Computed values

KDyTe2 [R-3m]
functional: HSE06 hybrid DFT
remark: 4f levels left out
calculated band gap: 1.97 eV

Gd7Ir2Te2 [Imm2]
functional: HSE06 hybrid DFT
calculated band gap: 0.00 eV

Ba$_{4}$TiRu$_{3}$O$_{12}$ [R$\bar{3}$m, no. 166]
functional: HSE06 hybrid DFT
calculated band gap: 1.34 eV

SbSe$_{2}$ [C2/m, no. 12]
functional: DD-r2SCANH with spin-orbit coupling
calculated band gap: 1.16 eV

BaFe$_{2}$O(PO$_{4}$)$_{2}$ [Pnma, no. 62]
functional: r2SCAN+U
calculated band gap: 2.24 eV

RbBiS2 [R-3m]
functional: HSE06 with spin-orbit coupling
calculated band gap: 1.50 eV
measured: band gap 1.36 eV (300 K, thermal gap)

ordered Mg$_{3}$Sc$_{0.125}$Al$_{1.875}$N$_{4}$ [P1, no. 1]
functional: r2SCANh
calculated band gap: 4.10 eV

Ag$_{3}$Sb$_{4}$Te$_{8}$ [P2/m, no. 10]
functional: r2SCAN+rVV10
calculated band gap: 0.00 eV

SrNiAl$_{4}$ [Pmma, no. 51]
functional: r2SCAN meta-GGA
calculated band gap: 0.00 eV

CsSbSe$_{2}$ [P2$_{1}$/c, no. 14]
functional: r2SCAN+rVV10
calculated band gap: 1.54 eV

Ru2VIn [P4/mmm]
functional: r2SCAN meta-GGA
calculated band gap: 0.00 eV

TiTc$_{2}$Sb [Fm$\bar{3}$m, no. 225]
functional: r2SCAN+rVV10
calculated band gap: 0.00 eV